According to DFT-PBEsol, ZnTe (F-43m) (at 4.5 GPa) has an average volume per atom of 25.9 Å^3/atom. Experimentally, ZnTe (F-43m) at ambient pressure has a volume of 28.22 Å³/atom (diffraction).
At the AM05 level, HfNbC2 (#141) shows a D(E) averaged from about 0.2 eV below to about 0.2 eV above EF of 0.267 states/eV per atom.
According to PBEsol+D3(BJ), K2S (Fm-3m) (at 3 GPa) has an average volume per atom of 28.0 Å^3/atom. Measurements on K2S (Fm-3m) at ambient pressure find a volume of 33.65 Å³/atom (diffraction).
According to HSE06@PBE, CuAu-ordered Ga0.5Al0.5N (+1% biaxial strain in the (001) plane, other dimensions held) has a calculated Eg (direct) of 4.005 eV.
At the DFT-PBEsol level, B2 RuAl (Pm-3m) shows a room-temperature resistivity of 6.7 μΩ-cm. When it is measured, the resistivity is 14.3 μΩ cm (polycrystal, 300 K, van der Pauw).
According to DFT-PBEsol, rock-salt NaCl (Fm-3m) (at 6 GPa) has an average electron effective mass of 0.37 m₀.
According to DFT-PBEsol, CsCl-type MgPd has an average volume per atom of 15.6 Å^3/atom. In the lab, it shows a volume of 15.19 Å³/atom (diffraction).
According to DFT-PBEsol, YScN2 (#123) has a Debye temperature derived from elastic moduli of 728.1 K.
According to PBEsol+D3, Cs2AgSbCl6 double perovskite (Fm-3m) has a harmonic mean of the directional hole effective masses of 0.394 m₀.
According to DFT-r2SCAN, B20 osmium monosilicide has a calculated energy band gap of 0.60 eV. In experiments on it, the band gap is 0.34 eV (cubic).
At the DFT-PBEsol level, Lu3InC (#221) shows a ρ_calc of 10.29 g/cm3, an avg. NN distance rNN of 2.555 angstrom, an a-axis lattice constant of 4.720 angstrom and a mean bond length between the C site and its 6 nearest neighbours of 2.360 angstrom.
According to PW91, wurtzite AlN (P63mc) (-2.25% biaxial strain in the (0001) plane) has an average electron effective mass of 0.32 m₀.